With SCAN+rVV10, we obtain for BeHgZn3S5 (Imm2) a calculated lowest direct bandgap of 1.792 eV.
With HSE06+D3, we obtain for 3R-gallium selenide (+0.5% [11-20] uniaxial strain) a calculated lowest direct bandgap of 1.854 eV and a mh* (harmonic average over directions) of 0.356 m₀. Measurements on GaSe (phase not stated) find a hole mass of 0.5 m_e (density-of-states, approximate value, p-type, Hall constant). Measurements on unstrained GaSe (R3m) find a band gap of 2.1 eV (Photoluminescence).
Calculations on trigonal Sn2TiS4Se2 (P-3m1) (keeping the HfSn2S4Se2 lattice) with r²SCAN+D3(BJ) yield a calculated lowest direct bandgap of 0.721 eV.
With DFT (r2SCAN), we obtain for Li3YAs2 (P-3m1) a calculated lowest direct bandgap of 1.515 eV.
With OFR2, we obtain for Be2Cd3SSe4 (I-4m2) (-3% biaxial strain in the (001) plane) a calculated lowest direct bandgap of 1.045 eV.
With RS-DDH, we obtain for rhombohedral AgRbC2N2 (R-3m) a calculated lowest direct bandgap of 7.154 eV and a median ħω of optical transitions of 12.80 eV.
With DSH, we obtain for orthorhombic In3RbI4 (Cmmm) a calculated lowest direct bandgap of 2.629 eV.
With DFT-LDA, we obtain for 4H-zinc sulfide (P63mc) (uniaxial ε_[0001] = +2%, ε⊥ = 0) a calculated lowest direct bandgap of 1.860 eV. As measured, unstrained ZnS (4H, P63mc) has a band gap of 3.85 eV.
Calculations on triclinic C12H16NiO2S8 (P-1) with r²SCAN+D3(BJ) yield a calculated lowest direct bandgap of 0.666 eV.
With DFT (PBEsol), we obtain for monoclinic ScYN2 (C2/m) (remark: doubtful: the gap is so narrow that the bands may be crossed or inverted) a calculated lowest direct bandgap of 0.554 eV.
With r²SCAN+D3(BJ), we obtain for triclinic SnTeS4 (P-1) (under biaxial strain of +1% in the (100) plane) a calculated lowest direct bandgap of 1.133 eV.
Calculations on tetradymite-type Sb2SeTe2 (R-3m) with r²SCAN+D4 yield a calculated lowest direct bandgap of 0.154 eV. In the lab, Sb2SeTe2 (R-3m) shows a band gap of 0.34 eV (296 K, optical transmission).
Calculations on trigonal CuLaSeSO8 (P3m1) with TPSSh yield a calculated lowest direct bandgap of 1.631 eV.
With DFT (PBEsol), we obtain for baddeleyite-type hafnium oxide (-2.25% biaxial (001) strain at constant perpendicular cell length) a calculated lowest direct bandgap of 4.092 eV. In experiments on unstrained HfO2 (monoclinic, P21/c), the smallest direct gap is 5.61 eV (powder, 300 K, diffuse reflectance).
With DFT (PBEsol), we obtain for cubic Be3MgSe4 (P-43m) (under biaxial strain of -3% in the (001) plane) a calculated lowest direct bandgap of 2.341 eV.
With DD-RSH-CAM, we obtain for triclinic C30H32N2O2 (P-1) (external pressure of 4 GPa) a calculated lowest direct bandgap of 2.049 eV.